Simulation summary

Calculations on CoRuAl₂ (P4/mmm) (+1.5% uniaxial deformation along [001]) with MACE-MPA-0 (machine-learned potential) (remark: without LO-TO splitting) yield a highest Γ-point phonon frequency of 340 cm⁻¹.

Measurements on unstrained Se (trigonal, P3121) find a highest zone-centre phonon of 237 cm⁻¹ (A1 mode, Raman scattering). Calculations on selenium (P3₁21) (+3% (0001) biaxial strain) with r2SCAN+rVV10 (remark: without LO-TO splitting) yield a highest Γ-point phonon frequency of 240 cm⁻¹.

In experiments on unstrained C (diamond, Fd-3m), the highest zone-centre phonon is 1331 cm⁻¹ (Raman). With DFT-PBEsol, we obtain for C (Fd-3m) (+1% biaxial strain in the (111) plane) (remark: without LO-TO splitting) a highest Γ-point phonon frequency of 1301 cm⁻¹.

Measurements on unstrained GaN (P63mc) find a highest zone-centre phonon of 692 cm⁻¹ (300 K, inelastic x-ray scattering). Calculations on hexagonal gallium nitride (shear strain of +4.5% between the [11̄00] and [0001] directions) with PET-OMat-S (machine-learned potential) (remark: without LO-TO splitting) yield a highest Γ-point phonon frequency of 652 cm⁻¹.

With DFT-PBE, we obtain for Cu₂NiO₃ (P4₂/mmc) (remark: without LO-TO splitting) a highest Γ-point phonon frequency of 580 cm⁻¹.

Calculations on Cu2ScGaO4 (P-3m1) with MACE-MPA-0 (machine-learned potential) (remark: without LO-TO splitting) yield a highest Γ-point phonon frequency of 680 cm⁻¹.

Calculations on Ba3SrZr2Pb2O12 (I4mm) with SevenNet-0 (machine-learned potential) (remark: without LO-TO splitting) yield a highest Γ-point phonon frequency of 728 cm⁻¹.

With MACE-MPA-0 (machine-learned potential), we obtain for RuAl₂ (I4/mmm) (-1.5% uniaxial deformation along [100]) (remark: without LO-TO splitting) a highest Γ-point phonon frequency of 421 cm⁻¹.

Calculations on C15 TaV₂ (Fd3̄m) ((001) plane strained biaxially by +3.6%, remaining dimensions unchanged) with PET-OMAD-S (machine-learned potential) (remark: without LO-TO splitting) yield a highest Γ-point phonon frequency of 337 cm⁻¹.

Experimentally, unstrained CdTe (F-43m) has a highest zone-centre phonon of 141 cm⁻¹ (Raman scattering). Calculations on zinc-blende cadmium telluride (-1.6% uniaxial deformation along [001]) with MACE-MPA-0 (machine-learned potential) (remark: without LO-TO splitting) yield a highest Γ-point phonon frequency of 125 cm⁻¹.

With DFT-PBEsol, we obtain for KMgP (P4/nmm) (-3% biaxial strain in the (110) plane) (remark: without LO-TO splitting) a highest Γ-point phonon frequency of 351 cm⁻¹.

Calculations on HfRu2NbO8 (P2/m) with SevenNet-l3i5 (machine-learned potential) (remark: without LO-TO splitting) yield a highest Γ-point phonon frequency of 746 cm⁻¹.

When ScN (Fm-3m) is measured, the highest zone-centre phonon is 340.7 cm⁻¹ (film, spectroscopic ellipsometry). With DFT-PBEsol, we obtain for scandium nitride (Fm3̄m) (using the InN cell parameters) (remark: without LO-TO splitting) a highest Γ-point phonon frequency of 183 cm⁻¹.

Calculations on HfVN₂ (P6̄) with PET-OMat-S (machine-learned potential) (remark: without LO-TO splitting) yield a highest Γ-point phonon frequency of 695 cm⁻¹.

When unstrained Si3N4 (P63/m) is measured, the highest zone-centre phonon is 1047 cm⁻¹ (Raman). With PET-OMAD-S (machine-learned potential), we obtain for willemite-II silicon nitride (uniaxial strain ∥ [111]: +2%, transverse dimensions constant) (remark: without LO-TO splitting) a highest Γ-point phonon frequency of 893 cm⁻¹.

With revPBE+D3(BJ), we obtain for RbTlO (P4/nmm) (remark: doubtful: it relaxed to a cell whose proportions differ from the given one's by over 8%; without LO-TO splitting) a highest Γ-point phonon frequency of 506 cm⁻¹.